{"compound": "Co2AlSi", "space_group": "Fm-3m", "system": "no spin", "method": "LDA", "density of states within about 0.4 eV of the Fermi level [states/eV per atom]": 0.744, "energy relative to the ferromagnetic start [meV per Co atom]": 14.60}
{"compound": "Si5NbAl2C4", "space_group": "P3m1", "method": "GGA-PBEsol", "density of states within about 0.4 eV of the Fermi level [states/eV per atom]": 0.287}
{"compound": "monoclinic Ag₈In₃", "space_group": "No. 12", "method": "r²SCAN", "density of states within about 0.4 eV of the Fermi level [states/eV per atom]": 0.266}
{"compound": "triclinic La₄GeP₂Se", "space_group": "No. 2", "method": "r²SCAN", "density of states within about 0.4 eV of the Fermi level [states/eV per atom]": 0.271, "energy relative to the P2/m order [meV/atom]": 7.835}
{"compound": "rhombohedral VNi₃", "space_group": "No. 166", "method": "r²SCAN", "remark": "doubtful: the average over energy may be far from the value at the Fermi level itself, and can even change the other way", "density of states within about 0.4 eV of the Fermi level [states/eV per atom]": 1.030}
{"compound": "trigonal BaIrRhO₆", "space_group": "No. 163", "method": "r2SCAN-L", "density of states within about 0.4 eV of the Fermi level [states/eV per atom]": 0.612}
{"compound": "orthorhombic Nb₅CrMn₆", "space_group": "No. 71", "method": "GGA-PBEsol", "density of states within about 0.4 eV of the Fermi level [states/eV per atom]": 0.850}
{"compound": "rhombohedral Cd₃Al₂O₆", "space_group": "No. 160", "method": "LDA", "density of states within about 0.4 eV of the Fermi level [states/eV per atom]": 0.187}
{"compound": "tetragonal Hf₄CB", "space_group": "No. 109", "method": "LDA", "density of states within about 0.4 eV of the Fermi level [states/eV per atom]": 0.756}
{"compound": "Co", "space_group": "P4132", "system": "-3.6% biaxial strain in the (001) plane", "method": "HSE06", "density of states within about 0.4 eV of the Fermi level [states/eV per atom]": 0.313, "spin polarisation near the Fermi level [%]": -37.57, "largest spin moment on one atom [μB]": 2.036, "observed": "unstrained Co (P63/mmc): ordered moment 1.72 μB (for Co, 0 K, neutron diffraction)"}
{"compound": "trigonal ZrNbC", "space_group": "No. 164", "method": "r²SCAN", "density of states within about 0.4 eV of the Fermi level [states/eV per atom]": 0.648}
{"compound": "trigonal AuPdCo₆In₄", "space_group": "No. 156", "method": "GGA-PBEsol", "density of states within about 0.4 eV of the Fermi level [states/eV per atom]": 1.212, "spin polarisation near the Fermi level [%]": -64.30, "largest spin moment on one atom [μB]": 1.798}
{"compound": "Hf4WSe6Te4", "space_group": "P3m1", "method": "OFR2", "density of states within about 0.4 eV of the Fermi level [states/eV per atom]": 0.306}
{"compound": "monoclinic Pb₅Ge₆C", "space_group": "No. 6", "method": "r²SCAN", "density of states within about 0.4 eV of the Fermi level [states/eV per atom]": 0.388}
{"compound": "tetragonal KCoF₃", "space_group": "No. 123", "system": "+0.75% strain applied along the [001] axis", "method": "GGA-PBEsol", "density of states within about 0.4 eV of the Fermi level [states/eV per atom]": 0.685, "largest spin moment on one atom [μB]": 2.635, "energy relative to the unstrained cell [meV/atom]": 0.145, "uniaxial stress, positive in tension [GPa]": 0.843, "observed": "unstrained KCoF3 (P4/mmm): ordered moment 3.33 μB (powder, for Co, neutron diffraction)"}
{"compound": "Ga2Al4N3As3", "space_group": "P3m1", "system": "+0.8% uniaxial strain along [1-100]", "method": "LDA", "density of states within about 0.4 eV of the Fermi level [states/eV per atom]": 0.103}
{"compound": "hexagonal Y₂Ir₆Al₃B", "space_group": "No. 187", "method": "r²SCAN", "density of states within about 0.4 eV of the Fermi level [states/eV per atom]": 0.455}
{"compound": "orthorhombic TaNb₃S₈", "space_group": "No. 44", "system": "pressure: 1.5 GPa", "method": "SCAN+rVV10", "density of states within about 0.4 eV of the Fermi level [states/eV per atom]": 0.647}
{"compound": "monoclinic NbWS₂Se₂", "space_group": "No. 6", "method": "LDA", "density of states within about 0.4 eV of the Fermi level [states/eV per atom]": 0.384}
{"compound": "tetragonal IrWO₄", "space_group": "No. 109", "system": "+1.6% strain applied along the [100] axis", "method": "r2SCAN+rVV10", "density of states within about 0.4 eV of the Fermi level [states/eV per atom]": 0.496}
{"compound": "orthorhombic AgGa₆Sn", "space_group": "No. 65", "system": "P4/mmm configuration", "method": "r²SCAN", "density of states within about 0.4 eV of the Fermi level [states/eV per atom]": 0.352}
{"compound": "IrCo2PdGa4", "space_group": "C2/m", "system": "R-3m order", "method": "HSEsol", "density of states within about 0.4 eV of the Fermi level [states/eV per atom]": 0.246, "spin polarisation near the Fermi level [%]": -2.25, "largest spin moment on one atom [μB]": 1.615}
{"compound": "monoclinic HfNbCrN₃", "space_group": "No. 12", "method": "MS-PBEl", "remark": "not the ground state", "density of states within about 0.4 eV of the Fermi level [states/eV per atom]": 0.373, "spin polarisation near the Fermi level [%]": 12.87, "largest spin moment on one atom [μB]": 2.923}
{"compound": "orthorhombic TaPtSi", "space_group": "No. 62", "system": "+0.75% (001) biaxial strain", "method": "TASK", "density of states within about 0.4 eV of the Fermi level [states/eV per atom]": 0.445}